Within HSE06 hybrid DFT, ScSnIO$_6$ (No. 149) is found to have a strong-absorption edge at α = 10 × 10⁴ cm⁻¹ of 2.808 eV, a R(589 nm) of 20.75 %, an index of refraction n for 589 nm light of 2.673, an extinction coefficient k at 589 nm of 0.003, an index of refraction n for 193 nm light of 2.550 and an extinction coefficient k at 193 nm of 1.271.
Within CHGNet 0.3.0 (machine-learned potential), rock salt SnSe is found to have a cell volume per atom of 28 Å^3/atom. As measured, SnSe (Fm-3m) has a volume of 27.27 Å³/atom (diffraction).
the palladium lead arsenide Pd$_5$PbAs (No. 123) (-2.4% (001) biaxial strain) was studied in DFT-LDA, where its cell volume per atom equals 16 Å^3/atom.
intermetallic Co$_4$NiPt$_4$Cu (No. 8) (P = 6 GPa) was studied in r2SCAN meta-GGA, where its cell volume per atom equals 13 Å^3/atom.
the rubidium vanadium bromide Rb$_2$VBr$_5$ (No. 107) (-2.4% uniaxial strain parallel to [001]) was studied in r2SCAN meta-GGA, where its calculated electronic band gap equals 0.0 eV.
Within GGA-PBEsol, Ag2ZnAlTe4 (Fmm2) is found to have a cell volume per atom of 29 Å^3/atom.
the scandium palladium germanide ScPd$_5$Ge$_2$ (No. 71) (lattice fixed to that of YPd$_5$Ge$_2$) was studied in GGA-PBEsol, where its mean distance to the closest neighbouring atom equals 2.485 angstrom and its mean bond length between the Sc site and its 20 nearest neighbours equals 3.387 angstrom.
Within GGA-PBEsol, Hg$_2$Ge$_2$TeSe (No. 11) is found to have a crystal density of 8.381 g/cc, a mean distance to the closest neighbouring atom of 2.717 angstrom, a lattice constant a of 6.677 angstrom, a cell length b of 5.801 angstrom, a c of 8.089 angstrom and a lattice parameter β (conventional cell) of 107.7 degrees.